Within r2SCAN, K3Hg11 [Immm] is found to have a volume of 29.5 A^3/atom. In experiments on it, the volume is 27.21 Å³/atom (diffraction). HfIr<sub>4</sub>Zn<sub>2</sub>Ga [P4/mmm] was studied in r2SCAN, where its lightness (L*) equals 74, its a* equals -2, its CIE b* equals -5 and its C* value in CIELAB color space equals 5.